Simulation summary

Task: estimate the DFT-PBEsol result for Cs2PdF6 (Fm-3m, #225) (-2% uniaxial strain along [111]).
Answer: V/N 19.8 A^3/atom
When unstrained Cs2PdF6 (Fm-3m) is measured, the volume is 20.25 Å³/atom (diffraction).

Q: What does BLYP give for LaAgO2 (P63/mmc, #194) (at 5 GPa)?
A: The V/N is 19.5 A^3/atom.

Task: estimate the vdW-DF-cx result for ordered Cd0.5Mg0.5S0.5Se0.5 (P3m1, #156).
Answer: V/N 25.8 A^3/atom

Task: estimate the PET-OMat-S (machine-learned potential) result for TiMoN2 (P-6) (+1% uniaxial strain along [11-20]).
Answer: V/N 10.6 A^3/atom

Q: What does optB88-vdW give for 2H-SiC (P63mc, #186) (at 5 GPa)?
A: The V/N is 10.5 A^3/atom.
In experiments on SiC (P63mc) at ambient pressure, the volume is 10.34 Å³/atom (diffraction).

Q: What does SCAN give for NiAs-type NiS?
A: The V/N is 13.0 A^3/atom.
Measurements on NiS (P63/mmc) find a volume of 13.60 Å³/atom (diffraction).

Task: estimate the DFT-PBEsol result for Ga (Cmce, #64) (-1% biaxial strain in the (100) plane) (remark: doubtful: the k-mesh, or the interpolation on it, may be too coarse).
Answer: V/N 19.2 A^3/atom
Measurements on unstrained Ga (Cmce) find a volume of 19.59 Å³/atom (diffraction).

Task: estimate the PBE+D3(BJ) result for CaSnNCl (R3m, #160).
Answer: V/N 20.6 A^3/atom